Q: What does LAK give for Sn₄Zn₂S₃Se₃ (C2/m) (at 6 gigapascals)?
A: The density of states within about 0.4 eV of the Fermi energy is 0.112 states/eV per atom.

Task: estimate the PBEsol+DMFT result for MgCuO₂ (I4mm).
Answer: maximum dynamically screened moment of a d shell in the paramagnetic state 0.804 μB and largest equal-time local magnetic moment of any d shell 0.921 μB

Task: estimate the MACE-MPA-0 (machine-learned potential) result for NiW₈ (I4/mmm).
Answer: incompressibility 309 GPa

Task: estimate the r2SCAN result for Sc5SeS4 (Immm) (-1.5% uniaxial strain along [100], other dimensions held).
Answer: ⟨dNN⟩ 2.582 angstrom, shortest S–neighbor distance in the first coordination shell 2.551 angstrom and first-shell S bond distance (max.) 2.636 angstrom

Q: What does HSE06 give for NaLiCa₂Br₆ (R3)?
A: The theoretical minimum vertical band gap is 5.849 eV.

Q: What does rMS-RPBEl give for Hf2TaS5Te (P3m1)?
A: The density of states within about 0.2 eV of the Fermi energy is 0.347 states/eV per atom.

Q: What does PET-OMat-S (machine-learned potential) give for KYZnCl₆ (P312)?
A: The incompressibility is 16 GPa.

Q: What does HSE06 give for Zr₂VCo₂Cu (C2/m)?
A: The density of states within about 0.4 eV of the Fermi energy is 0.699 states/eV per atom.

Task: estimate the r2SCAN+rVV10 result for Sn₂GeTe₆ (P-3m1).
Answer: formation energy -0.07 eV/atom

In the lab, unstrained CdS (F-43m) shows a volume of 24.81 Å³/atom (diffraction).
Q: What does HSE06 give for B1 CdS ((111) in-plane biaxial strain of +1.2%)?
A: The volume per atom is 20.6 Å3/atom.

Q: What does rev-vdW-DF2 give for Mo₃VSe₄Te₄ (Pm) (-4.5% axial strain in the [010] direction)?
A: The theoretical bandgap is 0.00 eV.

Q: What does PBEsol give for CsAg₂PS₄ (I-42m)?
A: The static dielectric constant κ is 9.7.

Q: What does HSE06 give for BaCuSO (Pmmm)?
A: The volume per atom is 20.2 Å3/atom.

Task: estimate the r2SCAN+rVV10 result for C₆H₈B₂Te₄ (P-1).
Answer: theoretical minimum vertical band gap 1.880 eV

Q: What does mBEEF give for NaClF (I4/mmm) (-1.6% biaxial strain in the (110) plane)?
A: The directionally averaged hole effective mass (harmonic mean) is 1.896 m0.

Task: estimate the PBEsol+DMFT result for TiPt₂Se₃Te₃ (P3m1).
Answer: maximum dynamically screened moment of a d shell in the paramagnetic state 0.232 μB, largest equal-time local magnetic moment of any d shell 1.522 μB and mass enhancement factor 1.201

Q: What does PBEsol give for Ag₄SnSiS₂Te₄ (Cm) (remark: doubtful: the gap is so narrow that the bands may be crossed or inverted)?
A: The theoretical minimum vertical band gap is 0.368 eV.

Task: estimate the HSE06+D3 result for C₃H₈ClNO₄ (P2₁/c) (at 4 gigapascals).
Answer: theoretical bandgap 8.44 eV

Task: estimate the PBEsol result for Hf2CSe (P63/mmc).
Answer: density of states within about 0.2 eV of the Fermi energy 0.165 states/eV per atom, Hill shear modulus 125.4 GPa, Young's modulus (Voigt–Reuss–Hill average) 304.5 GPa, elastic modulus C11 318.9 GPa, elastic modulus C12 88.18 GPa and elastic modulus C13 112.8 GPa

Task: estimate the PBEsol+DMFT result for MgMnRh₂ (Fm-3m) (with the lattice vectors of MgTaRh₂).
Answer: maximum dynamically screened moment of a d shell in the paramagnetic state 3.931 μB and largest equal-time local magnetic moment of any d shell 4.041 μB

Q: What does PBEsol give for Rh₂CoAs (I4/mmm) (with the lattice vectors of Rh₂CoSb) (remark: doubtful)?
A: The magnetocrystalline anisotropy energy (MAE, easy axis positive) is 0.107 meV atom⁻¹.

Task: estimate the LDA result for MnCdAl₂ (I4/mmm).
Answer: magnetization M 0.00 μ_B/atom

Q: What does HSE06 give for ordered In₀.₅Ga₀.₅P (P3m1)?
A: The formation energy is -0.37 eV/atom.

Task: estimate the HSE06 result for MnFe3B4 (Pmm2).
Answer: magnetization M 1.21 μ_B/atom

Task: estimate the OFR2 result for HfZr₂Pt₂NiAl₃ (Ima2) (remark: doubtful: it includes the strain energy of another functional's geometry).
Answer: energy relative to the Amm2 ordering -5.583 meV atom⁻¹

Task: estimate the PET-MAD-S 1.6+D3(BJ) (machine-learned potential) result for In₄Ga₂Se₅S (P3m1) (-2.4% axial strain in the [1-100] direction).
Answer: volume per atom 26.8 Å3/atom

Task: estimate the EV93 result for Al₂Si₂O₇ (P2₁/m).
Answer: me* 0.45 m0

Q: What does HSE06 give for Ti₃Co₄Cu (R-3m)?
A: The incompressibility is 205 GPa.

Q: What does PBEsol give for CaAl₂S₄ (I422) (-0.8% axial strain in the [100] direction)?
A: The E(ε) − E(0) is 0.222 meV atom⁻¹ and the uniaxial stress (+ tensile, − compressive) is -0.367 GPa.

Q: What does r2SCAN+D3(BJ) give for SnSeTe (P2₁/m)?
A: The density of states within about 0.2 eV of the Fermi energy is 0.143 states/eV per atom.

Q: What does vdW-DF3-opt2 give for ordered GaP₀.₅As₀.₅ (P4/mmm) (with the lattice vectors of In₂PAs)?
A: The mean Fermi velocity ⟨vF⟩ is 6.482 10⁵ m/s.

Q: What does HSE03 give for Mn₅Sn₆ (Immm) (remark: not the ground state)?
A: The theoretical bandgap is 0.00 eV.